Computed values

At the rev-vdW-DF2 level, rhombohedral vanadium ditelluride (VTe2) in R3m, #160 (at a pressure of 0.5 GPa) shows a volume of 24.6 Å3/atom. When VTe2 (C2/m) at ambient pressure is measured, the volume is 24.47 Å³/atom (diffraction).
At the GW (G0W0 from PBEsol) level, S in P21/c (+2% biaxial strain in the (010) plane, other dimensions held) shows a computed electronic band gap of 3.63 eV. As measured, unstrained S (native sulfur, Fddd) has a band gap of 2.6 eV (approximate).